First-principles data

mullite-type BiMn$_2$O$_5$ | r2SCAN, Reuss's bound, as under hydrostatic pressure | bulk modulus: 140 GPa [experiment: bulk modulus = 138 GPa (synchrotron powder XRD in diamond anvil cell)]
NaCl-type lithium bromide, at the r²SCAN equilibrium geometry | RPA | bulk modulus: 30 GPa [experiment: bulk modulus = 23.8 GPa]
wolfram (W) [Im-3m] | vdW-DF-cx | bulk modulus: 326 GPa [experiment: bulk modulus = 323 GPa]
gray arsenic [R-3m] | PBEsol, Reuss's bound, as under hydrostatic pressure | bulk modulus: 50 GPa [experiment: bulk modulus = 41.2 GPa (single crystal, single-crystal X-ray diffraction in helium at room temperature)]
niobium tin carbide MAX phase [P6$_3$/mmc] | revPBE | bulk modulus: 155 GPa [experiment: bulk modulus = 180 GPa (211 MAX phase, hexagonal, powder, 300 K, high-pressure synchrotron XRD in DAC)]
CsCl-type thallium monobromide | r2SCAN+D3 | bulk modulus: 25 GPa [experiment: bulk modulus = 22.5 GPa]
B3 beryllium telluride | GGA-PBEsol | bulk modulus: 60 GPa [experiment: bulk modulus = 66.8 GPa (zinc blende (B3), powder, 300 K)]
eitelite Na$_2$Mg(CO$_3$)$_2$ | LAK, Reuss's bound, as under hydrostatic pressure | bulk modulus: 84 GPa [experiment: bulk modulus = 71.1 GPa (single crystal, synchrotron single-crystal XRD in a diamond-anvil cell to 13.7 GPa)]
cubic rubidium tetrahydridoborate [F-43m] | HSE06+D3 | bulk modulus: 16 GPa [experiment: RbBH4 (Fm-3m): bulk modulus = 14.5 GPa]
gamma-trigermanium tetranitride [Fd-3m] | OFR2 | bulk modulus: 234 GPa [experiment: bulk modulus = 296 GPa (γ)]
ZrSiO4 [I41/amd] | r2SCAN, Reuss's bound at 300 K | bulk modulus: 217 GPa [experiment: bulk modulus = 225 GPa (zircon)]
C15 ZrMo$_2$ [Fd-3m] | r2SCANh | bulk modulus: 203 GPa [experiment: bulk modulus = 200.4 GPa]
tetraberyllium boride (Be$_4$B) [P4/nmm] | BLYP | bulk modulus: 135 GPa [experiment: bulk modulus = 132 GPa (ceramic, contains BeO and BeB2 impurities, some porosity)]
BaFeSi$_4$O$_{10}$ [P4/ncc] | HSEsol, Reuss's bound, as under hydrostatic pressure | bulk modulus: 86 GPa [experiment: bulk modulus = 62 GPa (gillespite I (tetragonal), single crystal, isothermal, static compression)]
delafossite copper(I) chromite | PBE+D3 | bulk modulus: 155 GPa [experiment: bulk modulus = 156 GPa (3-layer polytype, powder, synchrotron XRD in diamond anvil cell)]
hexagonal magnesium diboride | vdW-DF-cx | bulk modulus: 146 GPa [experiment: bulk modulus = 151 GPa]
Bi$_2$Ga$_4$O$_9$ [Pbam] | GGA-PBE | bulk modulus: 86 GPa [experiment: bulk modulus = 102 GPa (synchrotron powder XRD in diamond anvil cell)]
triclinic CuWO4 [P-1] | BEEF-vdW | bulk modulus: 72 GPa [experiment: bulk modulus = 139 GPa (triclinic cuproscheelite, high-pressure powder x-ray diffraction)]
yttrium hexaboride (YB$_6$) [Pm-3m] | r²SCAN | bulk modulus: 179 GPa [experiment: bulk modulus = 165.9 GPa (cubic CaB6-type, 300 K, synchrotron X-ray diffraction in diamond anvil cell)]
gadolinium hexaboride (GdB$_6$) [Pm-3m] | RPBE | bulk modulus: 161 GPa [experiment: bulk modulus = 190 GPa (single crystal, 298 K, X-ray compression)]
tetragonal CsPb2Br5 [I4/mcm] | optB88-vdW, Reuss's bound, as under hydrostatic pressure | bulk modulus: 17 GPa [experiment: bulk modulus = 11.5 GPa (tetragonal layered, high-pressure diffraction)]
BaZnF4 [Cmc21] | PBE0 | bulk modulus: 61 GPa
elemental rhodium (Rh) [Fm-3m] | vdW-DF-cx | bulk modulus: 292 GPa [experiment: bulk modulus = 270.4 GPa (298 K, isothermal)]
NASICON-type RbTi$_2$(PO$_4$)$_3$ | r2SCANh | bulk modulus: 133 GPa [experiment: bulk modulus = 104 GPa (R-3c, single crystal, high-pressure single-crystal XRD)]